Simulation summary

formula, symmetry, case, functional, remark, result, measured
cubic KTaO₃, -, pressure: 20 GPa, DFT-LDA, -, computed band gap 2.2 eV, "KTaO3 (perovskite, Pm-3m) at ambient pressure: band gap 3.6 eV"
MgB₂C₂, #164, -, DFT (PBEsol), -, V/N 7 Å³/atom, -
GaAlSb2, P-4m2, -, vdW-DF-cx, -, harmonic mean of the directional hole effective masses 0.083 m0, -
rock salt NaF, #225, pressure: 3 GPa, r2SCAN+rVV10, -, V/N 11 Å³/atom, "NaF (Fm-3m) at ambient pressure: volume 12.49 Å³/atom (341 K, diffraction)"
AlBN₂, #160, under biaxial strain of +1.6% in the (0001) plane, HSE06@PBE, -, computed band gap 4.5 eV, -
Ti2HfCN2, I4/mmm, -, DFT (PBEsol), -, lowest optical phonon frequency at Γ (imaginary shown as negative) 187.7 1/cm; basal-plane resistivity due to electron-phonon scattering at 300 K 31.93 micro-ohm cm; c-axis electron-phonon resistivity at 300 K 17.58 micro-ohm cm; electron-phonon coupling strength λ 0.786; mean free path of electrons at 300 K 3.699 nm, -
rock salt LaS, -, pressure: 0.5 GPa, DFT (PBEsol), -, electronic density of states near the Fermi level (within about 0.2 eV) 0.545 states/eV per atom; mean magnitude of the group velocity on the Fermi surface 7.231 10⁵ m/s; direction-averaged Drude plasma frequency 5.892 eV; direction-averaged ρλ 10.92 10⁻¹⁶ Ω m², -
MgCNi3, Pm-3m, "+2% biaxial strain in the (001) plane, other dimensions held", DFT (PBEsol), without LO-TO splitting, top zone-centre optical mode 605 1/cm, -
LaZn, Pm-3m, -, WC, -, heat of formation -0.2 eV/atom, "formation enthalpy -60 kJ/mol (give or take 0.053, at 298 K, by solution calorimetry in tin)"
anti-CdI2-type Ta₂C, -, "ε_[0001] = +3%, uniaxial", r2SCAN meta-GGA, -, ρ(300 K) 16 micro-ohm cm, unstrained Ta2C (P-3m1): resistivity 49 μΩ cm (293 K)
WNi, #221, -, DFT (PBEsol), -, calculated density 15.42 g/cm³; mean nearest-neighbor separation 2.569 Å; unit cell dimension a 2.967 Å; average Ni-site bond length (8 nearest neighbors) 2.569 Å, -
MgZnO2, P4/mmm, -, DFT-LDA, -, V/N 9 Å³/atom, -